First-principles data

Sb8Se6Te5S, sheet, +3% biaxial strain in its plane; LDA; ⟨dNN⟩: 2.726 Å; distance between the outermost atomic planes: 10.84 Å; shortest center-to-vertex distance in the Te coordination polyhedron: 2.820 Å; longest Te–X distance (X = first-shell neighbor): 3.370 Å
orthorhombic TaVN2 (Pmm2), under uniaxial strain of -2% in the [100] direction; revPBE; atomic volume: 9.9 Å³ per atom
orthorhombic RbNiSnO4 (Pnma); PBE+U; enthalpy of formation: -1.47 eV/atom
orthorhombic NbAl (Cmmm); rev-vdW-DF2; calculated energy gap: 0.00 eV
tetragonal RuAl2 (I4/mmm), under uniaxial strain of -1% in the [100] direction; PBEsol; lowest zone-center optical phonon frequency (negative if imaginary): 253.3 1/cm
orthorhombic Sn2SiGeO8 (Cmmm), under 4 GPa pressure; HSE06@PBE; calculated smallest valence-to-conduction band gap at the same k-point: 3.532 eV
tetragonal LuBa2Cu3O6 (P4/mmm), biaxially strained by +1% in the (110) plane; PET-OMat-S (machine-learned potential); atomic volume: 15.3 Å³ per atom [experimental value: unstrained LuBa2Cu3O6 (P4/mmm): volume = 14.55 Å³/atom (diffraction)]
tetragonal OsGa3 (P4_2/mnm); r2SCAN; atomic volume: 17.8 Å³ per atom
hexagonal CaCuP (P6_3/mmc), under uniaxial strain of +1.5% in the [0001] direction; r2SCAN; lattice constant a: 4.002 Å; cell length c: 8.010 Å; calculated density: 4.024 g/cm³; ⟨dNN⟩: 2.559 Å; shortest center-to-vertex distance in the Ca coordination polyhedron: 3.057 Å; longest Ca–X distance (X = first-shell neighbor): 3.057 Å [experimental value: unstrained CaCuP (P63/mmc): a = 4.056, c = 7.805 Å (powder XRD)]
β-trisilicon tetranitride (P6_3/m), biaxially strained by -2.4% in the (10-10) plane; PBE+D3(BJ); energy relative to the unstrained structure: 18.78 meV per atom; direction-averaged in-plane stress σip (positive for tension): -12.09 GPa
trigonal Ge3Si (P-3m1), under uniaxial strain of +1.6% in the [0001] direction; Tersoff (force field); energy relative to the unstrained structure: 2.734 meV per atom; σ_uniaxial (tensile > 0): 2.484 GPa
CsCl-type VFe; LDA; average DOS within approximately ±0.2 eV of the Fermi level: 1.508 states/eV per atom; Fermi-surface average of vF: 2.585 10⁵ m/s; spin polarization near the Fermi level: 58.46 %; highest spin magnetic moment among all atomic sites: 0.740 Bohr magnetons [experimental value: ordered moment = 1.14 μB (CsCl type, ordered, for Fe, approximate, derived from sublattice moments of 80% ordered sample)]
trigonal PbSi5C5Sn (P3m1), under 2 GPa pressure; rev-vdW-DF2 (remark: doubtful); average DOS within approximately ±0.4 eV of the Fermi level: 0.131 states/eV per atom
orthorhombic thallium monoiodide (TlI) (Cmcm); HSE06@PBE; calculated smallest valence-to-conduction band gap at the same k-point: 2.668 eV [experimental value: band gap = 2.8 eV]
rhombohedral gallium monosulfide (GaS) (R-3m), (0001) in-plane biaxial strain of +2.4%, no out-of-plane cell relaxation; r²SCAN+rVV10 (remark: without LO-TO splitting); ω_max(Γ): 350 1/cm [experimental value: GaS (3R rhombohedral R-3m): highest zone-centre phonon = 362 cm⁻¹ (film, Raman)]
trigonal Ge2SbGaTe5 (P3m1), (0001) in-plane biaxial strain of +1.6%, no out-of-plane cell relaxation; rev-vdW-DF2; average DOS within approximately ±0.2 eV of the Fermi level: 0.282 states/eV per atom; energy relative to the unstrained structure: 4.119 meV per atom; direction-averaged in-plane stress σip (positive for tension): 1.456 GPa
germanium(II) sulfide (GeS), 2D sheet; PET-OMAD-S (machine-learned potential) (remark: without LO-TO splitting); ω_max(Γ): 332 1/cm
SnGa2Te4, 2D sheet; PBEsol; vacuum work function: 4.89 eV
CdI2-type hafnium(IV) sulfide, under uniaxial strain of +1% in the [1-100] direction; PBE+D3(BJ); atomic volume: 21.8 Å³ per atom
orthorhombic TiNb7N8 (Pmmm); PET-OMAD-S (machine-learned potential); atomic volume: 10.4 Å³ per atom
Ru5Co (P-3m1); SevenNet-l3i5 (machine-learned potential); enthalpy of formation: 0.03 eV/atom
monoclinic W2As3 (C2/m), under uniaxial strain of +0.8% in the [100] direction; PBE; atomic volume: 17.8 Å³ per atom
hexagonal YAl2P (P6_222); PBE; calculated density: 3.474 g/cm³; ⟨dNN⟩: 2.566 Å; lattice constant a: 5.699 Å; cell length c: 8.864 Å; ⟨d⟩ from the Y site to its 12 NNs: 3.273 Å
monoclinic LuGaO3 (C2/m); PBE; electron effective mass m*: 0.35 m_0
trigonal Ga2AlPAs2 (P3m1); HSE06; calculated energy gap: 1.61 eV
rhombohedral AlGa3O6 (R3); GW (G0W0@PBE); calculated smallest valence-to-conduction band gap at the same k-point: 5.054 eV [experimental value: Al0.5Ga1.5O3 (alloy, monoclinic beta, C2/m): band gap = 5.15 eV (film, XPS energy loss onset)]
orthorhombic Fe2CoPt2Ru3 (Pmm2); PBE; average DOS within approximately ±0.2 eV of the Fermi level: 1.166 states/eV per atom; spin polarization near the Fermi level: 3.61 %; highest spin magnetic moment among all atomic sites: 2.692 Bohr magnetons
rhombohedral Ru3Cu3Al2 (R-3m); SevenNet-l3i5 (machine-learned potential) (remark: without LO-TO splitting); ω_max(Γ): 295 1/cm
monoclinic Sn2S3Se (Cm); GW (G0W0@PBE); calculated smallest valence-to-conduction band gap at the same k-point: 1.820 eV
RbAu (Pm-3m), -4.5% biaxial strain in the (001) plane; PBEsol; energy relative to the unstrained structure: 9.602 meV per atom; direction-averaged in-plane stress σip (positive for tension): -1.033 GPa
K2TaNbO6 (P4/mmm), +3.6% shear strain between [100] and [001]; r²SCAN+rVV10 (remark: doubtful); directionally averaged hole effective mass (harmonic mean): 1.529 m_0
MgZnO2 (R-3m), -1% biaxial strain in the (0001) plane; RPBE; electron effective mass m*: 0.27 m_0